crystal	symmetry	system	theory	remark	magnetization M [μB/atom]	measured
Fe₂Co₃PtNi₆	Pm	-2% biaxial strain parallel to (010)	PBEsol	-	1.17	-
Fe4Ni	Fmmm	-1% biaxial strain in the (001) plane	WC	-	1.95	unstrained Fe0.8Ni0.2 (alloy): saturation moment per atom 2.22 μB
MnPd	Pm-3m	-	PBE	not the ground state	2.19	-
CrAs	Pnma	-	PBE	-	0.00	CrAs (zincblende, F-43m): saturation moment per atom 1.5 μB (film, 300 K, epitaxial on GaAs(001), field in plane, SQUID magnetometry)
FeInO₃	R32	under 4 GPa pressure	r2SCAN+rVV10	-	0.00	-
copper iron tin sulphide	Fmm2	+1.5% biaxial strain parallel to (100)	LDA	-	0.00	-
Mn₂Co₄GeSb	R-3m	-1% biaxial strain parallel to (0001)	LDA	-	1.26	-
PbRu₂ZrO₆	P4/mmm	-	HSE06	-	0.20	-
ScVCl₆	P-31m	-	LDA	-	0.25	-
MnCoNiPb	F-43m	-	PBEsol	-	1.29	-
La₂MnAlO₆	P4/mmm	under 5 GPa pressure	PBE	doubtful	0.35	-
MnFe₂PdNi₂	Cm	-	LDA	-	1.56	-
Fe₂Ni	I4/mmm	input structure in space group I4/mmm	PBE	-	1.94	-
LaCeO3	P3m1	+0.8% biaxial strain in the (0001) plane	PBEsol	-	0.20	-
BiMn2ScO6	R3	-2.4% biaxial strain in the (0001) plane, other dimensions held	HSE06	-	0.80	-
Lu2CoGa8	P4/mmm	-	PBE	-	0.00	-
GdYN₂	P-6m2	under 10 GPa pressure	HSEsol	-	1.75	-
Fe₇Co₅Ni₂	P2/m	+2% biaxial strain parallel to (001)	WC	-	2.05	-
Ni₃Zn	Pm-3m	-	LDA	-	0.31	-
MnPdGe	P-62m	FM	PBE	-	1.09	MnPdGe (P-62m): saturation moment per atom 1.167 μB (powder, 6 K, saturation magnetization)
AsMn₂SbO₆	R3m	-1.5% biaxial strain parallel to (0001)	PBE	-	0.80	-
MnCo₂Pt₃Ni₂	P4mm	-	RPBE	-	1.22	-
CrNbCN	R3m	-	LDA	-	0.38	-
stannite Cu2MnSnS4	I-42m	-	PBE	-	0.61	saturation moment per atom 0.5875 μB (in a saturating field, 1.4 K, vibrating-sample magnetometry)
fcc elemental iron	Fm-3m	-	PBE	not the ground state	1.02	Fe (fcc, Fm-3m): saturation moment per atom 2.5 μB (film, metastable fcc, epitaxial, high-spin, lattice constant 3.65 A)
FeCo₂Pd₂	I4/mmm	-	RPBE	-	1.40	-
CsVOF₃	Pbam	-	r²SCAN	-	0.17	-
In₃V₃As₈	Pm	-	PBEsol	-	0.06	-
RbCuMnN2	P-4m2	at 1.5 GPa	LDA	-	0.55	-
Re2O4Cl5	P1	+0.75% biaxial strain in the (001) plane	r²SCAN	-	0.09	-
ordered MnSe₀.₅Te₀.₅	P-6m2	-3.6% strain applied along the [0001] axis	AM05	-	0.00	-
rutile nickelous fluoride	-	-	LDA	-	0.00	-